Simulation summary

compound  symmetry  functional  V/N [A^3/atom]  experiment
monoclinic F4 Ga1 H7 N2  C2/m, monoclinic  r2SCAN+rVV10  7.8  -
monoclinic Ca3 Mg1 N6 U2  C2/m, monoclinic  r²SCAN  14.3  -
Fr2NiBr5  I4mm  r2SCAN+U+rVV10  37.5  -
orthorhombic O5 Rh1 Sr2 Zn1  Cmc2<sub>1</sub>, orthorhombic  r²SCAN  13.0  -
monoclinic Al3 N3 Ta4 Y2  C2/c, monoclinic  r²SCAN  15.4  -
orthorhombic As3 Ba3 In1  Pnma, orthorhombic  r2SCAN+rVV10  33.3  volume 32.86 Å³/atom (diffraction)
ScHfN2  P63/mmc  r²SCAN  11.6  -
monoclinic C1 Fe1 Ge2 Mn1 Sc2  Cm, monoclinic  r²SCAN  14.9  -
Gd  R-3m  r²SCAN  34.3  Gd (P63/mmc): volume 33.10 Å³/atom (diffraction)
monoclinic Cu1 Ni2 Pt8  C2/m, monoclinic  r²SCAN  14.3  -
tetragonal In1 La1 Mg2 Si1  I4mm, tetragonal  r²SCAN  24.0  -
Cs3IrF7  P4/mbm  r²SCAN  20.5  -
monoclinic Cu2 F7 Fr2  C2/m, monoclinic  r²SCAN  18.1  -
tetragonal Cu3 Pd4 V1  P4/mmm, tetragonal  r²SCAN  13.4  -
monoclinic Ba1 Pt1 Sn1  C2/m, monoclinic  r²SCAN  29.3  -
monoclinic Ge8 Ni7  P2/m, monoclinic  r²SCAN  13.6  -
monoclinic K2 O4 Pu1 Sr1  P2/m, monoclinic  r2SCAN+U  17.4  -
triclinic C<sub>6</sub>H<sub>12</sub>N<sub>2</sub>O<sub>3</sub>  P-1, triclinic  r2SCAN+rVV10  8.0  volume 8.55 Å³/atom (diffraction)
monoclinic Fe1 Li4 Ni1 O6  C2, monoclinic  r2SCAN+U  8.0  -
rhombohedral Co9 Hf1 Sc2  R-3m, rhombohedral  r²SCAN  13.1  -
C8H10N16O5  C2/c  r2SCAN+rVV10  9.0  -
tetragonal As1 Co1 Pd5  P4/mmm, tetragonal  r²SCAN  15.3  -
Au6Zn3Ga  P21/m  r²SCAN  16.7  -
hexagonal Al1 Ce1 Ni1  P-62m, hexagonal  r²SCAN  18.3  -
La2YS3  I4/mmm  r²SCAN  24.1  -
orthorhombic Lu1 Mn2  Cmcm, orthorhombic  r²SCAN  18.3  -
orthorhombic Ce1 Pd3 Rb2 S6  Fmmm, orthorhombic  r2SCAN+rVV10  24.7  -
monoclinic F8 Gd2 Sr1  C2/m, monoclinic  r²SCAN  13.7  -
trigonal Bi1 P1 Rb2 Sn2  P3m1, trigonal  r2SCAN+rVV10  35.4  -
monoclinic F11 Zn1 Zr2  C2/c, monoclinic  r²SCAN  13.6  -
monoclinic Cm<sub>2</sub>BrCl<sub>5</sub>  Pm, monoclinic  r2SCAN+rVV10  25.3  -
Ni5SnAs  P4/mmm  r²SCAN  12.8  -